cubic perovskite SrTiO<sub>3</sub> by HSE03 -> theoretical band gap 3.02 eV; vs measured: band gap = 3.2 eV (powder, photoelectrochemical photocurrent spectrum)
VNbO<sub>4</sub> (001) [I4<sub>1</sub>/a], slab thickness = 10.1 Å by HISS -> theoretical band gap 3.33 eV
La2In [Pnma], (001) surface, 14.6 Å film by BLYP -> theoretical band gap 0.00 eV
Pt2SnBi [P-6m2] by HSE12s -> theoretical band gap 0.00 eV
MoReSe<sub>4</sub> [Cm], sheet, 2 monolayers by r2SCAN+D3(BJ) -> theoretical band gap 0.00 eV
Y<sub>2</sub>Cu<sub>2</sub>Ga [C2/c] by LDA -> theoretical band gap 0.00 eV
VGaO<sub>3</sub> (010) [Cmcm], slab thickness = 6.0 Å by HSE06 (remark: not the ground state) -> theoretical band gap 2.28 eV
Mg<sub>2</sub>AlGa<sub>3</sub>S<sub>4</sub>Se<sub>4</sub> [P1] by r2SCAN -> theoretical band gap 2.92 eV
MgLa<sub>3</sub>Al<sub>2</sub> (10-10) [P-3m1], slab thickness = 9.3 Å by r2SCAN+D4 -> theoretical band gap 0.00 eV
Au<sub>4</sub>CuGa (010) [Cmmm], slab thickness = 5.4 Å by r2SCAN -> theoretical band gap 0.00 eV
CaRu<sub>4</sub>Ge<sub>6</sub> (001) [I-42m], slab thickness = 9.1 Å by PBEsol+DMFT -> theoretical band gap 0.00 eV
Hf3Ir5 [Pbam] by HSE06 -> theoretical band gap 0.00 eV
MnFe<sub>2</sub>PdNi<sub>2</sub> (110) [P4mm], slab thickness = 7.4 Å by HSE06 -> theoretical band gap 0.00 eV
CoMoP<sub>2</sub> [P6<sub>3</sub>/mmc] by HSE12 -> theoretical band gap 0.00 eV
SrMgZnGa<sub>2</sub> (100) [I-4m2], slab thickness = 8.7 Å by HSE12s -> theoretical band gap 0.00 eV
Zr<sub>3</sub>Sn [Pm-3m] by r2SCAN+SOC -> theoretical band gap 0.00 eV; vs measured: Zr3Sn (A15, Pm-3n): band gap = 0 eV (a metal, no gap)